compound & symmetry & observed & theory & remark & result \\
\hline
akermanite Ca$_2$MgO$_7$Si$_2$ & - & a = 7.843, c = 5.01 Å (melilite, 298 K, X-ray diffraction) & r2SCAN & - & length of lattice vector a 7.821 Å; unit-cell edge length c 4.984 Å \\
rock salt SeYb & - & a = 5.934 Å & MS2 & - & length of lattice vector a 5.759 Å \\
PbAlO(BO3) & Pnma & a = 6.921, b = 5.713, c = 8.021 Å (295 K, powder neutron diffraction, on the paper's own axes) & PBE & - & length of lattice vector a 7.161 Å; cell length b 5.824 Å; unit-cell edge length c 8.115 Å \\
Na$_2$O$_3$Si & Cmc2$_1$ & a = 10.43, b = 6.02, c = 4.81 Å (diffraction, on the paper's own axes) & r2SCAN & - & length of lattice vector a 10.514 Å; cell length b 6.064 Å; unit-cell edge length c 4.795 Å \\
CdSiP2 & I-42d & a = 5.678, c = 10.423 Å (tetragonal) & PBE0 & - & length of lattice vector a 5.689 Å; unit-cell edge length c 10.483 Å \\
LuIr2 & Fd-3m & a = 7.453 Å (diffraction) & rVV10 & - & length of lattice vector a 7.582 Å \\
AgAlTe2 & I-42d & a = 6.309, c = 11.85 Å (chalcopyrite, 298 K) & vdW-DF3-opt2 & - & length of lattice vector a 6.353 Å; unit-cell edge length c 12.119 Å \\
rhodium silicide (RhSi) & P2$_1$/c & a = 4.589, b = 4.573, c = 5.524 Å (powder, on the paper's own axes) & PBE & - & length of lattice vector a 4.609 Å; cell length b 4.597 Å; unit-cell edge length c 5.613 Å; beta 115.24 deg \\
barium vanadium oxide (BaV$_6$O$_{11}$) & P6$_3$/mmc & - & LDA & - & length of lattice vector a 5.637 Å; unit-cell edge length c 13.065 Å \\
rock salt EuS & - & a = 5.95 Å (NaCl type) & HSE06 & - & length of lattice vector a 5.974 Å \\
D019 CdMg$_3$ & - & a = 6.31 Å (hP8) & HSE06 & - & length of lattice vector a 6.285 Å; unit-cell edge length c 5.120 Å \\
Br$_9$Cs$_3$Sb$_2$ & P-3m1 & a = 7.902, c = 9.712 Å (layered vacancy-ordered perovskite, 300 K, powder XRD) & revPBE+D3 & - & length of lattice vector a 7.961 Å; unit-cell edge length c 9.803 Å \\
As$_2$GeMn & I-42d & - & r2SCAN+rVV10 & - & length of lattice vector a 5.802 Å; unit-cell edge length c 11.003 Å \\
LiSrBO3 & P21/c & a = 6.476, b = 6.684 Å (diffraction, on the paper's own axes) & rVV10 & - & length of lattice vector a 6.534 Å; cell length b 6.723 Å; unit-cell edge length c 7.768 Å; beta 122.81 deg \\
orthorhombic CMo$_2$ & - & a = 4.737, b = 6.032, c = 5.202 Å (powder XRD, on the paper's own axes) & PBE & - & length of lattice vector a 4.750 Å; cell length b 6.059 Å; unit-cell edge length c 5.221 Å \\
C15 Fe$_2$Lu & - & a = 7.217 Å (MgCu2 type) & HSE06+D3 & - & length of lattice vector a 7.314 Å \\
MnB4 & P21/c & a = 5.896, b = 5.367, c = 5.503 Å (monoclinic, P2_1/c setting, powder XRD, on the paper's own axes) & rVV10 & - & length of lattice vector a 5.463 Å; cell length b 5.360 Å; unit-cell edge length c 5.494 Å; beta 114.99 deg \\
argyrodite-type Ag$_7$AsS$_6$ & - & a = 10.475 Å (diffraction) & BLYP & it relaxed far from the starting structure & length of lattice vector a 11.790 Å \\
red bronze KMo$_3$O$_9$ & - & - & SCAN & - & length of lattice vector a 14.402 Å; cell length b 7.654 Å; unit-cell edge length c 6.384 Å; beta 92.62 deg \\
cubic Ag$_2$O$_4$W & - & a = 9.335 Å (powder X-ray diffraction) & optB88-vdW & - & length of lattice vector a 9.404 Å \\
n = 2 Ruddlesden–Popper O$_7$Sr$_3$Ti$_2$ & - & a = 3.902, c = 20.371 Å (powder, X-ray diffraction) & r2SCAN+D4 & - & length of lattice vector a 3.894 Å; unit-cell edge length c 20.300 Å \\
o-FeLuO$_3$ & - & a = 5.547, b = 7.565, c = 5.213 Å (diffraction, on the paper's own axes) & PBEsol & - & length of lattice vector a 5.552 Å; cell length b 7.482 Å; unit-cell edge length c 5.132 Å \\
copper metaborate B$_2$CuO$_4$ & - & a = 11.528, c = 5.607 Å (tetragonal) & r2SCAN+rVV10 & - & length of lattice vector a 11.461 Å; unit-cell edge length c 5.609 Å \\
B$_3$KO$_9$Zn$_4$ & P2/c & - & AM05 & - & length of lattice vector a 6.970 Å; cell length b 5.002 Å; unit-cell edge length c 12.650 Å; beta 93.98 deg \\